We ran r²SCAN on TiNiGe (P6̄m2) and found that its lowest optical phonon at the zone centre (negative if imaginary) is 117.6 cm⁻¹.

When VMoN (P4/nmm) (with the lattice vectors of NbMoN) is calculated with HSE, the lowest optical phonon at the zone centre (negative if imaginary) is -64.06 cm⁻¹.

We ran rVV10 on Bi₄As₂S₃ (P3̄m1) and found that its lowest optical phonon at the zone centre (negative if imaginary) is -30.98 cm⁻¹.

When Sn₅GeSi₃C (Cm) (at 0.5 GPa) is calculated with PET-MAD-S 1.6 (machine-learned potential) (remark: without LO-TO splitting), the top optical phonon is 564 cm-1.

When In₅GaP₄Sb₂ (C222) (-0.5% strain applied along the [010] axis) is calculated with r²SCAN, the lowest optical phonon at the zone centre (negative if imaginary) is 46.65 cm⁻¹.

When VMoSi3Ge (Cm) (+3% biaxial strain in the (100) plane) is calculated with vdW-DF2, the density of states within about 0.2 eV of the Fermi level is 0.429 states/eV per atom, the energy relative to the unstrained cell is 22.58 meV/atom and the mean in-plane stress, positive in tension is 7.851 GPa.

When Y₂OH₄ (R3̄m) is calculated with GGA-PBEsol, the hole mass (harmonic mean over directions) is 0.073 m_e, the shear modulus (Hill average) is 67.34 GPa, the Young's modulus (Hill average) is 168.1 GPa, the elastic constant C11 is 231.8 GPa and the elastic constant C12 is 83.86 GPa.

When ordered Ba₀.₅Sr₁.₅CoPdN (Fmmm) (ε_biax = -0.5% in the (010) plane) is calculated with PET-MAD-S 1.6 (machine-learned potential), the lowest optical phonon at the zone centre (negative if imaginary) is -44.91 cm⁻¹.

When PbCdSn₂Se₄ (Pmmm) ([100]–[010] shear strain: +3.38%) is calculated with AM05, the energy relative to the unstrained cell is 1.275 meV/atom and the shear stress is 0.492 GPa.

When ordered Mg₀.₂₅Zn₀.₇₅Te (P3m1) is calculated with B3PW91, the computed smallest direct gap is 2.486 eV. Measurements on Mg0.25Zn0.75Te (alloy, F-43m) find a band gap of 2.4 eV (UV-vis-NIR transmittance).

We ran GGA-PBEsol on ZrAuAl (P6̄m2) and found that its elastic constant C13 is 96.26 GPa, its elastic constant C33 is 160.5 GPa, its elastic constant C44 is 73.94 GPa, its Drude plasma energy (mean over directions) is 4.174 eV, its Drude plasma energy (in the basal plane) is 3.545 eV and its Drude plasma energy (along c) is 5.208 eV.

We ran MVS on CdGaAsSe (R3m) and found that its mean electron mass is 0.11 m_e.